Simulation summary

## Cd3Hg2SeTe4 in R3m, -2.4% biaxial strain in the (10-10) plane
r²SCAN results
lattice parameter c: 54.68 angstrom
D_calc: 6.635 g/cc
⟨d_NN⟩: 2.768 angstrom
d_min(Cd–first shell): 2.713 angstrom
maximum first-shell Cd–neighbour separation r_max: 2.820 angstrom
out-of-plane strain normal to (10-10): 2.503 %

## SnGeSe4 in C2, -2% uniaxial strain along [100]
HSE06 results
lattice parameter c: 10.03 angstrom
D_calc: 4.575 g/cc
⟨d_NN⟩: 2.393 angstrom
d_min(Ge–first shell): 2.362 angstrom
maximum first-shell Ge–neighbour separation r_max: 2.363 angstrom
average Poisson strain: 0.468 %

## CaCuF6 in R-3, -0.8% biaxial strain in the (0001) plane
r²SCAN results
lattice parameter c: 14.28 angstrom
D_calc: 3.540 g/cc
⟨d_NN⟩: 1.875 angstrom
d_min(Cu–first shell): 1.817 angstrom
maximum first-shell Cu–neighbour separation r_max: 1.817 angstrom
out-of-plane strain normal to (0001): 0.577 %

## Ba2As in I4/mmm
PBEsol results
lattice parameter c: 17.80 angstrom
D_calc: 5.425 g/cc
⟨d_NN⟩: 3.309 angstrom
measured: a = 5.13, c = 17.36 Å (diffraction)